Within DFT-r2SCAN, trigonal CaZn$_{2}$P$_{2}$ [P$\bar{3}$m1] (at a temperature of 600 K) is found to have a κ$_{lat}$ (a axis) of 3.4 W/m-K, a LTC along the b-axis of 3.4 W/m-K and a lattice thermal conductivity along the c axis of 2.3 W/m-K.
tetragonal CoIn$_{3}$ [P4$_{2}$/mnm] (at a temperature of 600 K) was studied in DFT-r2SCAN (remark: metallic, and in good metals electrons carry most of the heat; by r2SCAN, their part is 17 W/(m K) at 300 K; the lattice part leaves out scattering by electrons, so may be too high), where its κ$_{lat}$ equals 0.93 W/m-K, its κ$_{L}$ (isotopically pure) equals 0.93 W/m-K, its lattice thermal conductivity including grain-boundary scattering (100 nm grains) equals 0.81 W/m-K, its lattice thermal diffusivity α$_{L}$ equals 0.47 mm²/s, its isochoric heat capacity per unit volume equals 2.00 MJ/(m³ K) and its anharmonic phonon linewidth as a percentage of phonon frequency (weighted by heat capacity) equals 5.7.
Within r2SCAN+U, monoclinic FeO [C2/c] (at a temperature of 300 K) is found to have a κ$_{lat}$ (a axis) of 9.8 W/m-K, a LTC along the b-axis of 10 W/m-K and a lattice thermal conductivity along the c axis of 8.3 W/m-K. When FeO (Fm-3m) is measured, the thermal conductivity is 2.3 W/(m K) (polycrystal, 298 K, laser flash). When FeO (wustite, Fm-3m) is measured, the thermal conductivity is 10 W/(m K) (296 K).
monoclinic Cu$_{2}$HgSiTe$_{3}$Se [Cm] (at a temperature of 300 K) was studied in r2SCAN+rVV10, where its κ$_{lat}$ equals 1.7 W/m-K, its κ$_{L}$ (isotopically pure) equals 1.7 W/m-K, its lattice thermal conductivity including grain-boundary scattering (100 nm grains) equals 1.0 W/m-K, its lattice thermal diffusivity α$_{L}$ equals 1.2 mm²/s, its isochoric heat capacity per unit volume equals 1.50 MJ/(m³ K) and its anharmonic phonon linewidth as a percentage of phonon frequency (weighted by heat capacity) equals 3.1.
Within DFT-r2SCAN, orthorhombic Nd$_{2}$Cu$_{2}$O$_{5}$ [Pbam] (at a temperature of 300 K) is found to have a κ$_{lat}$ of 2.7 W/m-K, a κ$_{L}$ (isotopically pure) of 2.7 W/m-K, a lattice thermal conductivity including grain-boundary scattering (100 nm grains) of 2.3 W/m-K, a lattice thermal diffusivity α$_{L}$ of 0.94 mm²/s, an isochoric heat capacity per unit volume of 2.88 MJ/(m³ K) and an anharmonic phonon linewidth as a percentage of phonon frequency (weighted by heat capacity) of 4.5.
monoclinic Sr$_{2}$LaSbO$_{6}$ [P2$_{1}$/c] (at a temperature of 300 K) was studied in DFT-r2SCAN, where its κ$_{lat}$ (a axis) equals 2.2 W/m-K, its LTC along the b-axis equals 2.2 W/m-K and its lattice thermal conductivity along the c axis equals 2.2 W/m-K.
Within r2SCAN+rVV10, Ga2TeSeS [Cc] (at 300 K) is found to have a κ$_{lat}$ of 4.4 W/m-K, a κ$_{L}$ (isotopically pure) of 4.5 W/m-K, a lattice thermal conductivity including grain-boundary scattering (100 nm grains) of 2.5 W/m-K, a lattice thermal diffusivity α$_{L}$ of 3.0 mm²/s, an isochoric heat capacity per unit volume of 1.47 MJ/(m³ K) and an anharmonic phonon linewidth as a percentage of phonon frequency (weighted by heat capacity) of 0.97.
cubic MgS [F$\bar{4}$3m] (at a temperature of 300 K) was studied in DFT-r2SCAN, where its κ$_{lat}$ equals 43 W/m-K, its κ$_{L}$ (isotopically pure) equals 46 W/m-K, its lattice thermal conductivity including grain-boundary scattering (100 nm grains) equals 22 W/m-K, its lattice thermal diffusivity α$_{L}$ equals 27 mm²/s, its isochoric heat capacity per unit volume equals 1.60 MJ/(m³ K) and its anharmonic phonon linewidth as a percentage of phonon frequency (weighted by heat capacity) equals 0.63.